Calculated properties

According to r2SCAN+U, VSO4 (Cmcm) has a calculated bandgap energy of 3.25 eV.
According to r2SCAN+U+rVV10, monoclinic Cs₂MnI₄ (P2₁/m) has a magnetization M of 0.00 μB per atom.
At the r2SCAN+U level, tetragonal V(OH)Br (I4₁md) shows a density of 4.00 g/cm^3.
According to GGA-PBE, tetragonal ScMoF₆ (P4/mmm) has a largest atomic magnetic moment of 1.59 Bohr magnetons, a magnetisation μ0M of 0.00 T and a magnetic energy difference ΔE = E_other − EFM (lowest-energy other order) of -179 meV per magnetic atom.
According to r2SCAN+rVV10, Np2Se5 (P42/nmc) has a volume of 23.1 Å^3/atom. Experiment gives it a volume of 22.57 Å³/atom (100 K, diffraction).
At the HSE level, CaSiP2 (I-42d) shows a calculated minimum direct band gap of 2.28 eV, a density of 2.50 g/cm^3 and an energy above the convex hull of competing phases of 28 meV/atom.
According to r²SCAN, monoclinic NaPa(AsO₄)₂ (C2/m) has a density of 4.72 g/cm^3, an energy above the convex hull of competing phases of 50 meV/atom and an E_coh of 5.15 eV per atom.
At the r2SCAN+rVV10 level, tetragonal Rb₂PtCl₄ (P4/mmm) shows a formation energy from the elements of -1.62 eV per atom.
At the DD-r2SCANH level, K2Be2O3 (P21/c) shows a minimum direct energy gap less the fundamental gap with the dielectric-dependent hybrid DD-r²SCANH of 0.19 eV.
At the r²SCAN level, monoclinic TmAgF₄ (P2₁/m) shows a formation energy from the elements of -3.40 eV per atom.
According to r2SCAN+rVV10, Tl3GeTe3 (R-3) has a shear elastic modulus of 8 GPa and a Young's modulus E of 22 GPa.
According to GGA-PBE, K2La2Ti3O10 (I4/mmm) has a volume of 13.5 Å^3/atom.
At the GGA-PBE level, Al3P3N8 (R-3m) shows a volume of 8.5 Å^3/atom.
According to HSE, Lu3TaO4N2 (P1) has a magnetization M of 0.00 μB per atom.
According to r2SCAN+rVV10, hexagonal CsCaCl₃ (P6₃/mmc) has a formation energy from the elements of -2.68 eV per atom.
At the r²SCAN level, tetragonal LaFeGe₃ (I4mm) shows a density of 7.13 g/cm^3, an energy above the convex hull of competing phases of 32 meV/atom, an E_coh of 4.49 eV per atom and a DOS at EF of 0.32 per eV per atom.